DFT results

Task: estimate the DFT (PBEsol) result for nickel monoxide (NiO) [R-3m].
Answer: Voigt–Reuss–Hill shear modulus 76.18 GPa, polycrystalline Young's modulus (Hill) 205.2 GPa, stiffness matrix element C11 323.1 GPa, stiffness matrix element C12 166.4 GPa, stiffness matrix element C13 185.7 GPa and stiffness matrix element C33 287.1 GPa
In experiments on it, the shear modulus is 90.77 GPa (298 K, Voigt-Reuss-Hill average of measured pseudocubic elastic constants) and the Young's modulus is 231.9 GPa (single crystal, 298 K, Voigt-Reuss-Hill average of measured pseudocubic elastic constants).